First-principles data

Formula & Space group & experiment & Functional & Volume [Å³/atom] \\
\hline
MoO$_{6}$Sr$_{3}$ & P2$_{1}$/c & - & PBE & 15.0 \\
Na2Pb2Fe5O11 & P1 & - & r²SCAN+rVV10 & 13.4 \\
BrCl$_{2}$Te$_{6}$ & Cm & - & r²SCAN+rVV10 & 32.4 \\
Li$_{17}$Mn$_{7}$O$_{25}$Se & Cm & - & r²SCAN+U & 8.3 \\
F$_{6}$FeTc & R-3 & - & r2SCAN & 13.1 \\
CsS$_{2}$Sb & C2/c & CsS2Sb (P21/c): volume = 32.64 Å³/atom (diffraction) & r2SCAN & 37.2 \\
LiRh2B2 & Fddd & - & r2SCAN & 13.4 \\
Ca$_{2}$Mo$_{3}$O$_{8}$ & P6$_{3}$mc & - & r2SCAN & 12.6 \\
BaMnO$_{4}$Si & P6$_{3}$ & - & PBE & 15.8 \\
O$_{2}$Pa & Fm-3m & volume = 13.90 Å³/atom (diffraction) & r2SCAN & 13.4 \\
BaF$_{8}$Lu$_{2}$ & C2/m & - & PBE0 & 13.7 \\
As$_{2}$CsNaO$_{6}$ & C2 & - & r2SCAN & 18.7 \\